Crystal	Symmetry	measured	Method	Average volume per atom [A^3/atom]
LiBe₃BO₅	#1	-	GGA-PBEsol	7.0
CaPb₂F₆	#189	-	HSE	14.5
Fe₃O₂Br₅	#12	-	r²SCAN+U+rVV10	27.5
Na5LiBi3	Ama2	-	r²SCAN	27.9
Ca₂LuRuO₆	#1	-	r²SCAN	12.4
Li₃BN₂ (lithium boron nitride)	#136	volume = 9.45 Å³/atom (diffraction)	GGA-PBE	9.4
TaOCl2	C2/m	-	GGA-PBE	24.1
ThAl₃	#194	-	r²SCAN	21.2
Li₂SiN₂	#137	-	r²SCAN	8.4
LiRhTiO₄	#26	-	DFT-LDA	9.9
Rb₂PtF₆ (rubidium hexafluoroplatinate(IV))	#164	-	r²SCAN	16.2
OsVF₈	#13	-	r²SCAN+U	13.0